Q: What does r²SCAN give for Sc2O2S (P-3m1, #164)?
A: The atomic volume is 14 Å3/atom.
When Sc2O2S (P63/mmc) is measured, the volume is 13.43 Å³/atom (diffraction).

Q: What does LDA give for ordered Mg0.25Hg0.25Zn0.5Se (R3m, #160) (remark: doubtful: the gap is so narrow that the bands may be inverted)?
A: The average electron effective mass is 0.05 m0.